With r2SCAN meta-GGA, we obtain for La2EuS4 (space group I-42d) an elastic shear modulus of 38 GPa and an E-modulus of 96 GPa. With DFT (PBE), we obtain for Co2VAl (space group Fm-3m) a crystallographic density Dx of 6.83 g/cm^3, a decomposition energy ΔEd (compound minus competing phases) of -34 meV/atom, a cohesive energy Ec of 5.14 eV per atom and a N(EF) of 0.45 per eV per atom. With r2SCAN meta-GGA, we obtain for LiNiFeO3 (space group R3m) a mean atomic volume of 9.5 Å³ per atom. Calculations on MnCr3N4 (space group P-6m2) with DFT (PBE) yield a bulk modulus B0 of 308 GPa. With r2SCAN meta-GGA, we obtain for Ti2Al5Si (space group P4/mmm) a mean atomic volume of 15.2 Å³ per atom. Calculations on VRu3H3 (space group P3m1) with r2SCAN meta-GGA yield a crystallographic density Dx of 10.00 g/cm^3, a decomposition energy ΔEd (compound minus competing phases) of 56 meV/atom, a cohesive energy Ec of 4.43 eV per atom and a N(EF) of 0.49 per eV per atom. With DFT (PBE), we obtain for Li6Rh2ZnGe (space group Amm2) a crystallographic density Dx of 4.23 g/cm^3, a decomposition energy ΔEd (compound minus competing phases) of -11 meV/atom, a cohesive energy Ec of 2.92 eV per atom and a N(EF) of 0.28 per eV per atom. Calculations on CaFeO(AsO4) (space group C2/c) with r2SCAN+rVV10 yield an enthalpy of formation of -2.13 eV per atom. Calculations on KMoF3 (space group I4/mcm) with HSE06 hybrid DFT yield a computed Eg^dir of 2.44 eV. Calculations on CaTiTeO6 (space group Pc) with HSE06 hybrid DFT yield a computed band gap of 3.67 eV. Calculations on Rb2MnPdF6 (space group P4/mmm) with r2SCAN+U yield a total magnetic moment per atom of 0.00 Bohr magnetons per atom. With r2SCAN meta-GGA, we obtain for RbVO3 (rubidium metavanadate) (space group Pbcm) a mean atomic volume of 17.2 Å³ per atom. When it is measured, the volume is 17.18 Å³/atom (diffraction).